Simulation summary

At the SCAN level, the (112̄0) face of rhombohedral GaInPAs [#160] (6.2 Å thick) shows an ionization potential (IP) of 5.33 eV. In the lab, SrS (Fm-3m) shows a volume of 27.26 Å³/atom (diffraction). At the DFT (PBE) level, NaCl-type SrS shows a mean atomic volume of 27.8 A^3/atom. At the r2SCAN meta-GGA level, a sheet of monoclinic Sb₂SeTe₂ [#6] (layer count 1) (remark: doubtful) shows an ionization potential (IP) of 5.22 eV. At the PBE0 level, the (100) surface of Bi2O2Se [I4/mmm] (3.9 Å film) shows a theoretical band gap of 2.98 eV. At the DFT-LDA level, the (110) face of tetragonal Al₂NiRh [#123] (10.4 Å thick) shows a density of electronic states g(E) within roughly 0.2 eV on either side of the Fermi level of 0.467 states/eV per atom. As measured, SnZnO3 (R-3) has a band gap of 3.7 eV (powder, optical absorption). According to DFT (PBE), rhombohedral SnZnO₃ [#155] has a theoretical largest spacing between adjacent energy levels near the Fermi level of 1.042 eV and a theoretical energy gap between occupied and unoccupied states of 1.042 eV. According to SevenNet-l3i5+D3(BJ) (machine-learned potential), a neutral S vacancy (site 2 of 2) in 4H-SnS2 [P63mc] (24-atom cell, S-rich) has a formation energy E_f of 1.74 eV. According to PET-OMAD-S+D3(BJ) (machine-learned potential), tetragonal Al₅P₄As [#82] has a ΔEf of -0.48 eV atom⁻¹. At the r2SCAN meta-GGA level, orthorhombic WHfO₄ [#22] shows a density of electronic states g(E) within roughly 0.4 eV on either side of the Fermi level of 0.445 states/eV per atom. According to DFT (PBE), a (111) film of Ga₂Au (approx. thickness 7 Å, Al instead of the outermost Ga) has a vacuum work function of 4.20 eV. According to DFT (PBEsol), the (100) surface of ThRhSi3 [I4mm] (4.2 Å film) has a vacuum work function of 4.43 eV. At the PET-OMat-S (machine-learned potential) level, the (110) face of fcc NiH (5.3 Å thick) shows a surface energy per unit area of 1.46 J/m2. According to DFT (PBE), a neutral lithium monovacancy (V_Li) (next to 4 Bi and 4 Li) in cubic BiLi₃ [#225] (32-atom supercell, Li-rich conditions) has a formation energy E_f of 0.89 eV. According to DFT (PBEsol), Ge7C [P3m1] has a density of electronic states g(E) within roughly 0.4 eV on either side of the Fermi level of 0.137 states/eV per atom. According to DFT (PBEsol), rhombohedral AlIn₃O₆ [#146] has a ΔEf of -1.95 eV atom⁻¹. According to DFT-LDA, neutral interstitial aluminum (Alᵢ) in trigonal AlGa₂P₃ [#156] (simulation box of 24 atoms) has a greatest distance moved by any host atom of 2.139 angstrom. According to RPBE, the (112̄0) face of rhombohedral TaLaMg₂O₆ [#148] (8.4 Å thick) has an ionization potential (IP) of 5.21 eV. According to DFT (PBEsol), V substituting for Zr in ZrTa2C3 [P-3m1] (1 in 4) has a ΔE_sub of 1.72 eV. According to DFT (PBE), tetragonal Zr₃HfSi₄S₄ [#107] has a B0 of 126 GPa. At the PET-OMat-S (machine-learned potential) level, a tantalum atom occupying a tin lattice site (Ta_Sn) in tetragonal Sn₂PbBaO₆ [#121] (on 1 of 6 sublattice sites) shows a ΔE_sub of -4.55 eV. At the PBE0@PBE level, a neutral O vacancy (next to 1 Ge and 2 Si) in GeSiO4 [P21/c] (36-atom cell) shows a theoretical largest spacing between adjacent energy levels near the Fermi level of 4.720 eV and a theoretical energy gap between occupied and unoccupied states of 4.720 eV. According to SevenNet-0+D3(BJ) (machine-learned potential), a sheet of rhombohedral CdCl₂ [#166] (layer count 1) has a ΔEf of -1.20 eV atom⁻¹. At the GFN1-xTB (tight binding) level, a sheet of Pt₂SeS₃ shows a theoretical band gap of 1.31 eV. According to PBE+D3(BJ), the (010) face of monoclinic AlIn₄As₂Sb₃ [#8] (4.5 Å thick) (remark: doubtful: it includes the strain energy of another functional's geometry) has a surface energy per unit area of 0.55 J/m2.